Calculated properties

zincblende aluminum arsenide, uniaxial strain ∥ [111]: -3%, transverse dimensions constant by LDA → calculated band gap 1.36 eV [experimental value: unstrained AlAs (zincblende, F-43m): band gap 2.15 eV (298 K)]
1T-hafnium diselenide, under biaxial strain of -1.5% in the (0001) plane by r2SCAN0 → calculated band gap 1.59 eV [experimental value: unstrained HfSe2 (P-3m1): band gap 1.0 eV (295 K, scanning tunnelling spectroscopy)]
cadmium zinc sulfide (Cd$_2$ZnS$_3$) in I-4m2 by HSE06@PBE → calculated band gap 2.16 eV
indium gallium aluminum nitride (InGa$_3$Al$_2$N$_6$) in Cm, +2% [010] uniaxial strain by HSE06@PBE → calculated band gap 3.01 eV
Ge$_2$SbGaTe$_5$ in P3m1 by HSEsol → calculated band gap 0.00 eV
PbCdSSe in R3m, +1% [0001] uniaxial strain by revTPSS → calculated band gap 0.79 eV
chalcopyrite AGSe, cell parameters taken from NaGaSe$_2$ by PBEsol (remark: doubtful: the gap is so narrow that the bands may be crossed or inverted) → calculated band gap 0.02 eV [experimental value: unstrained AgGaSe2 (chalcopyrite, I-42d): band gap 1.83 eV (300 K)]
cubic lithium antimonide by GLLB-SC → calculated band gap 1.66 eV [experimental value: band gap 1.25 eV (β)]
yttrium aluminum nitride (Y$_3$AlN$_4$) in P-43m by PBEsol → calculated band gap 0.66 eV
WRuC in R3m by WC → calculated band gap 0.00 eV
GeTe, sheet by HSE06 → calculated band gap 0.51 eV
C1b NiMnSb, uniaxial strain ∥ [001]: +2.4%, transverse dimensions constant by TPSS → calculated band gap 0.00 eV [experimental value: unstrained NiMnSb (C1_b half-Heusler, F-43m): band gap 0 eV (metallic, no gap)]
Sn$_4$SSe$_3$ in Imma by LDA → calculated band gap 0.00 eV [experimental value: Sn4SSe3 (alloy, Pnma): band gap 0.94 eV (300 K)]
zinc scandium lead oxide (ZnSc$_2$PbO$_6$) in P-6m2, cell parameters taken from ZnIn$_2$PbO$_6$ by PBE → calculated band gap 0.00 eV
SnCdTe2 in P4/nmm, at 4 GPa by LDA → calculated band gap 0.00 eV
InGa$_4$P$_3$Sb$_2$ in Cm by r2SCAN → calculated band gap 0.77 eV